Computed values

[HSE06@PBE] h-BN (space group P6_3/mmc, #194): calculated energy gap = 4.82 eV; vs experimental value: band gap 5.8 eV (hexagonal, 298 K)
[PET-OMat-S (machine-learned potential)] Al7BaGeSr (space group P4mm, #99): lowest ω_opt(Γ) (< 0 if imaginary) = 41.97 1/cm
[DFT-LDA] CrS2 (space group I-42d, #122): volume per atom = 19.7 Å^3/atom
[GGA-PBE] Se2Zr, 2D slab, -1.2% uniaxial strain along a shortest lattice vector: calculated minimum direct band gap = 1.022 eV
[optB88-vdW] Ba3O7Zr2 (space group I4/mmm, #139), +3% shear strain between [110] and [001]: calculated minimum direct band gap = 3.284 eV
[GGA-PBEsol] Co2Si2Zr (space group I4/mmm, #139), +2.25% shear strain between [100] and [001]: near-Fermi-level density of states (DOS, window half-width ≈ 0.2 eV) = 0.517 states/eV per atom, total energy per atom referenced to zero strain = 2.560 meV per atom, shear stress σs = 2.779 GPa
[r2SCAN meta-GGA] TiWVC2 (space group R3m), +3.6% biaxial strain in the (0001) plane, other dimensions held: calculated energy gap = 0.00 eV
[GGA-PBE] CTa (space group P-62m, #189): mass density = 13.08 g cm⁻³, nearest-neighbor distance averaged over all atoms = 2.170 angstrom, lattice parameter a = 5.308 angstrom, cell length c = 3.012 angstrom, mean C-site bond distance (CN = 5) = 2.195 angstrom; vs experimental value: CTa (face-centred cubic, Fm-3m): density 14.3 g/cm³
[GGA-PBEsol] Cd2HgTe3 (space group I-4m2): GH = 14.03 GPa, modulus of elasticity (Hill average) = 37.84 GPa, elastic modulus C11 = 64.68 GPa, elastic modulus C12 = 24.66 GPa, elastic modulus C13 = 35.97 GPa, elastic modulus C33 = 52.19 GPa
[GGA-PBEsol] beta-N4Si3, +1% uniaxial strain along [0001]: static relative permittivity = 8.2; vs experimental value: unstrained N4Si3 (β, P63/m): static permittivity 7.9 (ceramic, 298 K)
[vdW-DF-cx] TiSn3O8 (space group I-42m): volume per atom = 11.3 Å^3/atom
[PBE+D3] Al2TeSe (space group R3m): direction-averaged hole mass mh (harmonic mean) = 0.382 m₀
[HSE06 hybrid DFT] ZrO2 (space group P42/nmc), at 3 GPa: calculated minimum direct band gap = 5.829 eV; vs experimental value: ZrO2 (tetragonal, P42/nmc): smallest direct gap 5.87 eV (film, nanostructure, 5 nm layers in Al2O3 nanolaminate, Al2O3 absorption subtracted, optical transmission and reflection)
[rSCAN] cubic perovskite BaO3Ti: formation enthalpy = -3.37 eV per atom; vs experimental value: BaO3Ti (P4mm): formation enthalpy -1659.8 kJ/mol (298 K)
[GGA-PBE] AlO3Sc (space group R32, #155), +1% biaxial strain in the (0001) plane: lattice parameter a = 5.162 angstrom, cell length c = 13.61 angstrom, mass density = 3.805 g cm⁻³, nearest-neighbor distance averaged over all atoms = 1.982 angstrom, shortest O nearest-neighbour distance = 1.938 angstrom, maximum first-shell bond length around oxygen = 2.040 angstrom; vs experimental value: unstrained AlO3Sc (perovskite, Pnma): density 4.28 g/cm³
[PBE+D3(BJ)] CdTe2Zn (space group R3m, #160): mass density = 5.551 g cm⁻³, nearest-neighbor distance averaged over all atoms = 2.668 angstrom, lattice parameter a = 4.456 angstrom, cell length c = 22.60 angstrom, mean Zn-site bond distance (CN = 4) = 2.739 angstrom
[EDIP (force field)] 21R-SiC (space group R3m), +0.5% biaxial strain in the (11-20) plane: volume per atom = 10.5 Å^3/atom; vs experimental value: unstrained SiC (P3m1): volume 10.34 Å³/atom (diffraction)
[GGA-PBEsol] Ag2NiSn (space group P4/nmm, #129), +1% biaxial strain in the (110) plane (remark: doubtful): total energy per atom referenced to zero strain = 1.269 meV per atom
[DFT-LDA] rocksalt TeZn (remark: without LO-TO splitting): highest phonon wavenumber at q = 0 (without LO–TO splitting) = 91 1/cm; vs experimental value: TeZn (zinc blende, F-43m): highest zone-centre phonon 177 cm⁻¹ (single crystal, 300 K, off-resonance Raman)
[PET-OMAD-S (machine-learned potential)] HfO3Pb (space group P4mm, #99): volume per atom = 14.0 Å^3/atom; vs experimental value: HfO3Pb (Pbam): volume 13.97 Å³/atom (diffraction)
[r2SCAN meta-GGA] antifluorite Rb2S (space group Fm-3m), -2% biaxial strain in the (001) plane: calculated energy gap = 2.40 eV
[r2SCAN meta-GGA] C5Si3Ti2 (space group P3m1, #156), at 10 GPa: average ε∞ = 10.32, long-wavelength refractive index n∞ averaged over polarisation directions = 3.212
[DFT-LDA] MoN8Nb7 (space group P2/m, #10): formation enthalpy = -1.52 eV per atom
[PET-OMat-S (machine-learned potential)] AsCoMn (space group P4/nmm, #129): elastic modulus C44 = 43.29 GPa
[DFT-LDA] Cl4Sn (space group P2/c, #13): volume per atom = 24.7 Å^3/atom
[GGA-PBEsol] AlAg (space group Pm-3m): formation enthalpy = 0.00 eV per atom
[AM05] GeMg2O6Ti (space group R3, #146), -2.4% biaxial strain in the (10-10) plane (remark: doubtful): direction-averaged hole mass mh (harmonic mean) = 1.434 m₀
[PBE+D3(BJ)] AlAs6Ga4In (space group Cm, #8), +3.6% biaxial strain in the (001) plane: total energy per atom referenced to zero strain = 26.11 meV per atom, average of the two in-plane principal stresses (tension taken as positive) = 4.606 GPa
[DFT-LDA] S3SeVZr (space group P3m1, #156) (remark: doubtful): near-Fermi-level density of states (DOS, window half-width ≈ 0.2 eV) = 0.320 states/eV per atom, spin polarisation in the vicinity of the Fermi level = 59.42 %
[MACE-MPA-0+D3(BJ) (machine-learned potential)] S3Sb4Te3 (space group P2/m, #10): volume per atom = 27.7 Å^3/atom
[r2SCAN meta-GGA] Ta3VO10 (space group Amm2): lattice parameter a = 7.011 angstrom, cell length b = 7.035 angstrom, cell length c = 9.271 angstrom, mass density = 5.474 g cm⁻³, nearest-neighbor distance averaged over all atoms = 1.821 angstrom
[GGA-PBE] CaO6SrTiZr (space group P4_2/m, #84): mass density = 4.704 g cm⁻³, nearest-neighbor distance averaged over all atoms = 2.100 angstrom, lattice parameter a = 5.618 angstrom, cell length c = 8.113 angstrom